| Formula | Symmetry | Case | experiment | Theory | Remark | Calculated band gap [eV] |
|---|---|---|---|---|---|---|
| Pb2FeNbO6 | Fm-3m | +0.8% uniaxial strain along [110] | unstrained PbFe0.5Nb0.5O3 (perovskite, Cm): band gap 2.67 eV (ceramic) | HSE06 hybrid DFT | not the ground state | 2.5 |